{"formula": "Li2CrO4", "sg": "No. 63", "xc": "PBE+U", "direction-averaged hole mass m_h (harmonic mean) [m0]": 1.967}
{"formula": "Pt2S2SeTe", "sg": "C2/m", "xc": "LDA", "density of electronic states g(E) within roughly 0.4 eV on either side of the Fermi level [states/eV per atom]": 0.218}
{"formula": "CdZnSe2", "sg": "P-4m2", "xc": "PW91", "lowest zone-center optical phonon frequency (negative if imaginary) [cm^-1]": 51.59}
{"formula": "NiIn2", "sg": "No. 164", "xc": "r²SCAN", "density of electronic states g(E) within roughly 0.2 eV on either side of the Fermi level [states/eV per atom]": 0.596, "avg. Fermi velocity v_F [10⁵ m/s]": 6.115}
{"formula": "HfCo3P2", "sg": "No. 191", "xc": "GGA-PBE", "lowest zone-center optical phonon frequency (negative if imaginary) [cm^-1]": 67.82}
{"formula": "cubic K2SnBr6", "sg": "Fm-3m", "xc": "GGA-PBE", "V/N [Å³ per atom]": 36}
{"formula": "TiScO3", "sg": "No. 161", "xc": "SevenNet-l3i5 (machine-learned potential)", "single-crystal elastic constant C44 [GPa]": 62.55}
{"formula": "CuScI3Br", "sg": "No. 8", "xc": "LDA", "theoretical E_gap [eV]": 0.3}
{"formula": "PtReSe4", "sg": "No. 156", "case": "at 1.5 GPa", "xc": "rev-vdW-DF2", "density of electronic states g(E) within roughly 0.2 eV on either side of the Fermi level [states/eV per atom]": 0.561, "spin polarisation near the Fermi level [%]": 76.39, "max. atomic spin moment m_s [μ_B]": 0.842}
{"formula": "ordered Sr0.5Ca0.5RuO3", "sg": "No. 38", "case": "-0.8% [001] uniaxial strain", "xc": "AM05", "theoretical E_gap [eV]": 0.0}
{"formula": "cubic AgNbO3", "xc": "BLYP", "remark": "doubtful: the differences between the cells may be largely numerical noise or rounding", "direction-averaged hole mass m_h (harmonic mean) [m0]": 1.642}
{"formula": "EuIn2IrSn2", "sg": "No. 63", "xc": "PBE+U", "a-axis length [Å]": 4.549, "b lattice parameter [Å]": 17.61, "unit cell dimension c [Å]": 7.397}
{"formula": "Ru2AuGa", "sg": "No. 123", "xc": "GGA-PBEsol", "V/N [Å³ per atom]": 14}
{"formula": "MgCdZn4O6", "sg": "No. 8", "case": "under uniaxial strain of -2.4% in the [010] direction, other dimensions fixed", "xc": "GGA-PBE", "direction-averaged hole mass m_h (harmonic mean) [m0]": 0.501, "strain-induced change in total energy [meV atom⁻¹]": 4.299, "uniaxial stress (tension positive) [GPa]": -4.236}
{"formula": "Cd8SSe7", "sg": "Pm", "case": "+4.5% shear strain between [100] and [010]", "xc": "Stillinger-Weber (force field)", "strain-induced change in total energy [meV atom⁻¹]": 5.412, "τ_shear [GPa]": 1.409}
{"formula": "Ta2WC3", "sg": "No. 12", "case": "at 15 GPa", "xc": "PET-MAD-S 1.6 (machine-learned potential)", "V/N [Å³ per atom]": 10}
{"formula": "CsYSn2O6", "sg": "No. 121", "xc": "LDA", "remark": "doubtful: it includes the strain energy of another functional's geometry", "enthalpy of formation [eV per atom]": -2.2}
{"formula": "W4S5Se3", "sg": "Cm", "case": "Cm order with 25% unlike pairs", "xc": "PBE+D3(BJ)", "E_rel (reference: Cm ordering, 50% unlike pairs) [meV atom⁻¹]": 4.829}
{"formula": "VTaO4", "sg": "No. 119", "case": "FM ordering", "xc": "GGA-PBEsol", "V/N [Å³ per atom]": 12}
{"formula": "ferroelectric LiNbO3", "sg": "R3c", "case": "+2% uniaxial strain along [11-20]", "xc": "PET-MAD-S 1.6+D3(BJ) (machine-learned potential)", "strain-induced change in total energy [meV atom⁻¹]": 2.103, "uniaxial stress (tension positive) [GPa]": 3.257}
{"formula": "HfSi2N4", "sg": "R3m", "case": "on the lattice of GeSi2N4", "xc": "HSE06", "theoretical direct band gap [eV]": 3.628}
{"formula": "Sc3InAl2N6", "sg": "No. 38", "xc": "GGA-PBEsol", "effective mass of electrons [m0]": 0.33}
{"formula": "Ti4CN3", "sg": "No. 221", "case": "+1% [110] uniaxial strain", "xc": "PET-OMat-S (machine-learned potential)", "strain-induced change in total energy [meV atom⁻¹]": 1.232, "uniaxial stress (tension positive) [GPa]": 4.040}
{"formula": "BaFe2HfO6", "sg": "No. 155", "xc": "r²SCAN", "enthalpy of formation [eV per atom]": -2.4}
{"formula": "Al3As2Sb", "sg": "No. 156", "xc": "RPBE", "theoretical direct band gap [eV]": 0.749}
{"formula": "alpha-NaS", "sg": "P-62m", "xc": "GGA-PBE", "enthalpy of formation [eV per atom]": -0.8, "observed": "formation enthalpy -412.1 kJ/mol for Na2S2"}
{"formula": "VCoNiSi6", "sg": "I4mm", "xc": "MACE-MPA-0 (machine-learned potential)", "lowest zone-center optical phonon frequency (negative if imaginary) [cm^-1]": 137.1}
{"formula": "Mo2IrCo", "sg": "No. 156", "case": "(0001) biaxial strain, ε = +1%", "xc": "LDA", "total magnetic moment per atom [μB/atom]": 0.1}
{"formula": "Al2SiO5", "sg": "C2/c", "xc": "GGA-PBE", "density ρ [g/cm³]": 3.829, "average nearest-neighbor distance [Å]": 1.804, "a-axis length [Å]": 9.529, "b lattice parameter [Å]": 4.735, "unit cell dimension c [Å]": 6.722, "∠(a, c) of the conventional cell [deg]": 112.1, "observed": "Al2SiO5 (phase not stated): density 3.145 g/cm³"}
{"formula": "Li4NbO4", "sg": "No. 87", "case": "at 16 GPa", "xc": "GGA-PBEsol", "(V − V_0)/V_0 [%]": -13.72}
{"formula": "ZnC2S4", "sg": "No. 14", "case": "-0.5% [001] uniaxial strain", "xc": "r2SCAN+D3(BJ)", "longest center-to-vertex distance in the S coordination polyhedron [Å]": 1.686, "mean transverse normal strain [%]": 0.122}
{"formula": "rock-salt CdTe", "sg": "No. 225", "xc": "PET-MAD-S 1.6 (machine-learned potential)", "V/N [Å³ per atom]": 28, "observed": "CdTe (F-43m): volume 34.01 Å³/atom (diffraction)"}